Simulation summary

1. C15 Al2Ca: GGA-PBEsol DOS within ~0.2 eV of E_F 0.469 states/eV per atom, G_H 45.02 GPa, VRH-averaged elastic modulus E 107.8 GPa, c11 118.1 GPa, c12 29.88 GPa, c44 45.64 GPa; vs experiment: Young's modulus = 85.5 GPa (nanoindentation), C11 = 97 GPa